Computed values

compound	space group	system	measured	method	remark	result
hexagonal Ti₅Ge₃	P6₃/mcm	point defect Ta_Ge, 1 of 12 replaced	-	r2SCAN	-	electronic DOS in a window of about ±0.4 eV centered on the Fermi energy 0.753 states/eV per atom
cubic MgYCu₂	Fm3̄m	-	-	SevenNet-l3i5 (machine-learned potential)	-	formation energy -0.21 eV/atom
cubic Ra₂ZnTeO₆	Fm3̄m	point defect V_Ra (q = 0), 30 atoms per supercell	-	PBEsol	-	total magnetic moment per cell 1.996 μB; maximum local spin moment 0.150 μB
tilasite (CaMgAsO₄F)	-	point defect Na_Ca, 1 of 4 replaced	-	PBEsol	-	total magnetic moment per cell 0.996 μB; maximum local spin moment 0.166 μB
NiAg2Cu3Ir	Cm	-	-	MACE-MPA-0 (machine-learned potential)	-	bulk modulus 137 GPa
orthorhombic TiCoAs	Pnma	-	-	LDA	-	electronic DOS in a window of about ±0.4 eV centered on the Fermi energy 0.588 states/eV per atom
SrZrAs2O8	C2/m	-	-	HSE06	doubtful: two programs disagree under PBEsol	mean distance to the closest neighbouring atom 1.775 Å; average nearest-neighbor distance around As (CN = 4) 1.680 Å
tetragonal ScFeGe	P4/nmm	-	ScFeGe (P-62m): ordered moment = 0.53 μB (for Fe, at 4 K, by neutron diffraction, on a single crystal)	r2SCAN	-	electronic DOS in a window of about ±0.4 eV centered on the Fermi energy 0.556 states/eV per atom; degree of spin polarisation around EF -39.55 %; maximum local spin moment 2.918 μB